Relaxed structures from a DFT study of 2H-MoS2 (P63/mmc) with Br on 1.56% of the S sites (5.8×10²⁰ cm⁻³); bulk layered crystal, periodic array of neutral dopants, at the undoped r2SCAN+rVV10 lattice

They can include metastable forms, forms that only their symmetry keeps from distorting, and reference structures, such as a clean host or a free molecule. Many lattices were held, and may come from another functional.

A doped cell (1 Br, 32 Mo and 63 S atoms, net moment 0.9 μB), relaxed in r2SCAN+rVV10 on the undoped crystal's lattice:
96
Lattice="0 0 -12.4361 6.3464 -10.9923 0 -6.3464 -10.9923 0" pbc="T T T"
S 0 -18.319 -10.897
S -1.587 -15.57 -10.893
S 1.587 -15.57 -10.893
S -3.171 -12.826 -10.893
S 0 -12.824 -10.891
S 3.171 -12.826 -10.893
S -4.758 -10.077 -10.897
S -1.584 -10.077 -10.893
S 1.584 -10.077 -10.893
S 4.758 -10.077 -10.897
S -3.171 -7.327 -10.894
S 0 -7.327 -10.89
S 3.171 -7.327 -10.894
S -1.586 -4.58 -10.89
S 1.586 -4.58 -10.89
S 0 -1.835 -10.894
Mo 0 -20.153 -9.341
Mo -1.588 -17.403 -9.338
Mo 1.588 -17.403 -9.338
Mo -3.174 -14.657 -9.333
Mo 0 -14.656 -9.333
Mo 3.174 -14.657 -9.333
Mo -4.759 -11.911 -9.338
Mo -1.586 -11.909 -9.333
Mo 1.586 -11.909 -9.333
Mo 4.759 -11.911 -9.338
Mo -3.171 -9.159 -9.338
Mo 0 -9.16 -9.333
Mo 3.171 -9.159 -9.338
Mo -1.586 -6.412 -9.332
Mo 1.586 -6.412 -9.332
Mo 0 -3.665 -9.332
S 0 -18.316 -7.787
S -1.587 -15.573 -7.775
S 1.587 -15.573 -7.775
S -3.174 -12.825 -7.775
S 0 -12.824 -7.773
S 3.174 -12.825 -7.775
S -4.756 -10.079 -7.787
S -1.587 -10.075 -7.775
S 1.587 -10.075 -7.775
S 4.756 -10.079 -7.787
S -3.174 -7.329 -7.777
S 0 -7.328 -7.773
S 3.174 -7.329 -7.777
S -1.587 -4.58 -7.773
S 1.587 -4.58 -7.773
S 0 -1.831 -7.777
Br 0 -20.153 -4.949
S -1.599 -17.378 -4.662
S 1.599 -17.378 -4.662
S -3.174 -14.657 -4.656
S 3.174 -14.657 -4.656
S 0 -14.65 -4.655
S -4.743 -11.933 -4.662
S -1.581 -11.912 -4.655
S 1.581 -11.912 -4.655
S 4.743 -11.933 -4.662
S -3.144 -9.163 -4.662
S 0 -9.159 -4.656
S 3.144 -9.163 -4.662
S -1.586 -6.412 -4.655
S 1.586 -6.412 -4.655
S 0 -3.665 -4.655
Mo 0 -18.268 -3.109
Mo -1.588 -15.567 -3.097
Mo 1.588 -15.567 -3.097
Mo -3.169 -12.828 -3.097
Mo 0 -12.824 -3.094
Mo 3.169 -12.828 -3.097
Mo -4.715 -10.102 -3.109
Mo -1.581 -10.078 -3.097
Mo 1.581 -10.078 -3.097
Mo 4.715 -10.102 -3.109
Mo -3.178 -7.331 -3.102
Mo 0 -7.327 -3.096
Mo 3.178 -7.331 -3.102
Mo -1.585 -4.581 -3.096
Mo 1.585 -4.581 -3.096
Mo 0 -1.827 -3.102
S 0 -20.153 -1.616
S -1.58 -17.4 -1.54
S 1.58 -17.4 -1.54
S -3.174 -14.657 -1.535
S 0 -14.655 -1.536
S 3.174 -14.657 -1.535
S -4.753 -11.905 -1.54
S -1.585 -11.909 -1.536
S 1.585 -11.909 -1.536
S 4.753 -11.905 -1.54
S -3.173 -9.168 -1.54
S 0 -9.159 -1.535
S 3.173 -9.168 -1.54
S -1.591 -6.415 -1.541
S 1.591 -6.415 -1.541
S 0 -3.659 -1.541

A doped cell (1 Br, 32 Mo and 63 S atoms, net moment 1 μB), relaxed in r2SCAN+rVV10 on the undoped crystal's lattice:
96
Lattice="0 0 -12.4361 6.3464 -10.9923 0 -6.3464 -10.9923 0" pbc="T T T"
S 0 -18.319 -10.898
S -1.588 -15.569 -10.892
S 1.587 -15.569 -10.893
S -3.171 -12.826 -10.891
S -0.001 -12.824 -10.89
S 3.17 -12.826 -10.893
S -4.759 -10.077 -10.897
S -1.584 -10.078 -10.891
S 1.583 -10.077 -10.892
S 4.758 -10.077 -10.898
S -3.17 -7.326 -10.894
S 0 -7.328 -10.889
S 3.17 -7.326 -10.894
S -1.586 -4.58 -10.889
S 1.586 -4.58 -10.889
S 0 -1.836 -10.894
Mo -0.001 -20.152 -9.341
Mo -1.589 -17.403 -9.338
Mo 1.589 -17.402 -9.34
Mo -3.174 -14.656 -9.332
Mo 0 -14.656 -9.332
Mo 3.173 -14.656 -9.333
Mo -4.76 -11.91 -9.337
Mo -1.586 -11.908 -9.331
Mo 1.586 -11.909 -9.332
Mo 4.759 -11.911 -9.34
Mo -3.172 -9.159 -9.337
Mo -0.001 -9.16 -9.332
Mo 3.171 -9.159 -9.338
Mo -1.586 -6.412 -9.331
Mo 1.586 -6.412 -9.332
Mo 0 -3.665 -9.331
S 0.001 -18.314 -7.789
S -1.587 -15.573 -7.775
S 1.587 -15.573 -7.776
S -3.175 -12.824 -7.774
S 0 -12.824 -7.773
S 3.174 -12.824 -7.776
S -4.756 -10.078 -7.787
S -1.588 -10.075 -7.774
S 1.587 -10.076 -7.775
S 4.754 -10.081 -7.789
S -3.175 -7.329 -7.776
S 0 -7.328 -7.772
S 3.175 -7.329 -7.777
S -1.588 -4.579 -7.773
S 1.586 -4.58 -7.772
S -0.001 -1.83 -7.776
Br -0.073 -20.11 -4.988
S -1.606 -17.374 -4.669
S 1.603 -17.38 -4.665
S -3.176 -14.652 -4.656
S 3.175 -14.658 -4.66
S -0.003 -14.648 -4.66
S 1.578 -11.91 -4.66
S 4.747 -11.935 -4.665
S -0.006 -9.16 -4.656
S 3.137 -9.159 -4.669
S -1.584 -6.415 -4.658
S 1.586 -6.412 -4.657
S 0.003 -3.665 -4.658
S -4.746 -11.912 -4.644
S -1.588 -11.907 -4.646
S -3.163 -9.171 -4.644
Mo -0.008 -18.282 -3.131
Mo -1.59 -15.567 -3.1
Mo 1.586 -15.566 -3.104
Mo -3.171 -12.833 -3.087
Mo -0.001 -12.824 -3.096
Mo 3.167 -12.827 -3.104
Mo -1.578 -10.074 -3.087
Mo 1.58 -10.076 -3.1
Mo 4.723 -10.089 -3.131
Mo -3.174 -7.326 -3.101
Mo 0.002 -7.329 -3.097
Mo 3.178 -7.331 -3.105
Mo -1.583 -4.582 -3.101
Mo 1.588 -4.581 -3.097
Mo -0.002 -1.833 -3.101
Mo -4.7 -10.111 -3.044
S 0 -20.153 -1.613
S 1.576 -17.403 -1.553
S 4.753 -11.9 -1.553
S -1.573 -17.406 -1.548
S -3.172 -14.665 -1.533
S 0.001 -14.656 -1.54
S 3.174 -14.657 -1.543
S -4.754 -11.932 -1.517
S -1.581 -11.912 -1.532
S 1.587 -11.909 -1.54
S -3.15 -9.153 -1.517
S 0.008 -9.157 -1.533
S 3.181 -9.171 -1.548
S -1.587 -6.411 -1.542
S 1.593 -6.416 -1.543
S -0.001 -3.664 -1.542
